TiTaSi2 in P-6m2, -2.4% biaxial strain in the (010) plane
functional: DFT-PBEsol
mean atomic volume: 15.1 Å³ per atom

Nb3CN2 in C2/m, +3.6% uniaxial strain along [001]
functional: PET-MAD-S 1.6 (machine-learned potential)
mean atomic volume: 11.2 Å³ per atom

ordered Mg0.6Zn0.4O in #12, (001) plane strained biaxially by -0.8%
functional: PBE+D4
mean atomic volume: 9.7 Å³ per atom

strontium hafnium lead oxide (Sr2HfPbO6) in #123
functional: MACE-MPA-0 (machine-learned potential)
mean atomic volume: 14.9 Å³ per atom

bismuth sulfide in #166, (0001) plane strained biaxially by +1.5%
functional: r2SCAN+D3(BJ)
mean atomic volume: 26.4 Å³ per atom
lab value: unstrained Bi2S3 (Pnma): volume 25.11 Å³/atom (diffraction)

nickel cobalt silicide (NiCo3Si8) in #65, (010) plane strained biaxially by +1.6%
functional: GFN1-xTB (tight binding)
mean atomic volume: 14.0 Å³ per atom

ZrSnGe4Si2O16 in Cm
functional: DFT-r2SCAN
mean atomic volume: 9.7 Å³ per atom

lithium nickel palladium arsenide (Li4NiPdAs4) in #12
functional: PET-OMat-S (machine-learned potential)
mean atomic volume: 17.7 Å³ per atom